DFT results

According to PET-OMat-S (machine-learned potential), Pd6CuAuIn2 (P-1, No. 2) ((001)-plane biaxial strain: -0.8%) has a V/N of 16 Å3/atom.
According to PET-OMat-S (machine-learned potential), Ca2RhZnO6 (C2/m, No. 12) (at 10 GPa) has a V/N of 11 Å3/atom.
At the DFT (PBEsol) level, MnSn6 (Cmcm, No. 63) (at 3 GPa) shows a near-Fermi-level density of states (DOS, window half-width ≈ 0.4 eV) of 0.610 states/eV per atom, a spin polarisation in the vicinity of the Fermi level of -15.12 % and a largest single-site spin moment (m_max) of 3.037 μB.
According to DFT (PBEsol), Co2AlCu (P4mm) has a density of 7.618 g/cm3, an average nearest-neighbor distance of 2.426 Å, a lattice constant a of 2.703 Å, a c-axis lattice parameter of 6.215 Å and an average distance from the Al site to its 12 nearest neighbors of 2.564 Å.
According to DFT (r2SCAN), PbCr2O5 (P2_1/m, No. 11) (remark: not the ground state) has a ΔEf of -1.9 eV/atom.
According to PBEsol+DMFT, TiOsFeAl (F-43m, No. 216) ((001)-plane biaxial strain: +1.2%) has a maximum long-time d-shell magnetic moment in the paramagnetic phase of 0.652 μB, a largest equal-time local magnetic moment of any d shell of 1.841 μB and a quasiparticle mass enhancement factor m*/mb of 1.527.
According to PET-MAD-S 1.6 (machine-learned potential), Sc5Pb4 (C2/m) has a Hill shear modulus of 35.28 GPa, an aggregate Young's modulus Y (VRH) of 88.11 GPa, a ν_VRH of 0.249, a polycrystalline P-wave velocity of 3.623 km/s, a transverse elastic wave velocity in the polycrystal of 2.095 km/s and a Debye temperature ΘD from the average sound velocity of 239.4 K.
At the GAM level, Lu2NiO4 (Fmmm, No. 69) shows a V/N of 12 Å3/atom.
According to DFT (PBEsol), OsSn2 (I4/mcm, No. 140) (-1.5% [100] uniaxial strain) has a V/N of 19 Å3/atom.
At the DFT (r2SCAN) level, Y3PdZn2 (P4/mmm, No. 123) (-1.2% [001] uniaxial strain) shows a mean ε_trans of 0.374 %.
At the DFT (PBEsol) level, LiTiPb2O6 (R3, No. 146) (-1.5% [1-100] uniaxial strain) shows a calculated bandgap energy of 0.0 eV.
According to DFT (PBEsol), Pt3Al (I4/mmm) has a ΔEf of -0.6 eV/atom. As measured, Pt3Al (P4/mbm) has a formation enthalpy of -280 kJ/mol (quoted from the de Boer 1988 and Pretorius 1991 compilations).
According to GW (G0W0 from r²SCAN), Hf3TiS8 (R-3m, No. 166) has a calculated smallest valence-to-conduction band gap at the same k-point of 1.668 eV.
At the WC level, MnCo2Pb (Fm-3m) shows a calculated bandgap energy of 0.0 eV.
According to BLYP, hexagonal tantalum diboride (remark: without LO-TO splitting) has a highest-frequency Γ mode without LO–TO splitting of 735 cm⁻¹.
At the SevenNet-l3i5 (machine-learned potential) level, Mn3Fe3PtCo (P4mm, No. 99) ((001)-plane biaxial strain: +0.75%) shows a strain-induced change in total energy of 0.781 meV per atom and a mean biaxial stress (tension positive) of 1.355 GPa.
According to hybrid DFT (HSE06), Co3Al2Se6 (R3, No. 146) has a density of 4.392 g/cm3, an average nearest-neighbor distance of 2.400 Å, a lattice constant a of 6.906 Å, a c-axis lattice parameter of 19.35 Å and an average distance from the Co site to its 4 nearest neighbors of 2.457 Å.
According to DFT (r2SCAN), C40 niobium disilicide has a V/N of 15 Å3/atom. Experiment gives it a volume of 14.60 Å³/atom (diffraction).
According to TM, zinc selenate (I4_1/a, No. 88) has a median energy of optical transitions of 9.046 eV.
At the DFT (PBEsol) level, Sn3Ge2Si3 (P3m1, No. 156) (at 1 GPa) shows a V/N of 25 Å3/atom.
At the rVV10 level, ferroelectric lithium tantalate (R3c, No. 161) (+2% [1-100] uniaxial strain) shows a calculated smallest valence-to-conduction band gap at the same k-point of 3.824 eV. Measurements on unstrained LiTaO3 (R3c) find a smallest direct gap of 4.9 eV (298 K).
According to hybrid DFT (HSE06), ReSTe (F-43m, No. 216) ((111)-plane biaxial strain: +3%) (remark: doubtful: the gap is so narrow that the bands may be crossed or inverted) has a calculated bandgap energy of 0.1 eV.
According to SOGGA11, MgLa2CoO6 (R-3, No. 148) (+0.8% [0001] uniaxial strain) has a near-Fermi-level density of states (DOS, window half-width ≈ 0.2 eV) of 0.595 states/eV per atom, a spin polarisation in the vicinity of the Fermi level of -99.80 %, a largest single-site spin moment (m_max) of 0.748 μB, a strain-induced change in total energy of 0.282 meV per atom and a longitudinal stress in uniaxial tension (+) or compression (−) of 1.579 GPa.
According to PET-MAD-S 1.6 (machine-learned potential), CaCd2P2 (P-3m1, No. 164) ((0001)-plane biaxial strain: -1%) has a strain-induced change in total energy of 1.940 meV per atom and a mean biaxial stress (tension positive) of -1.406 GPa.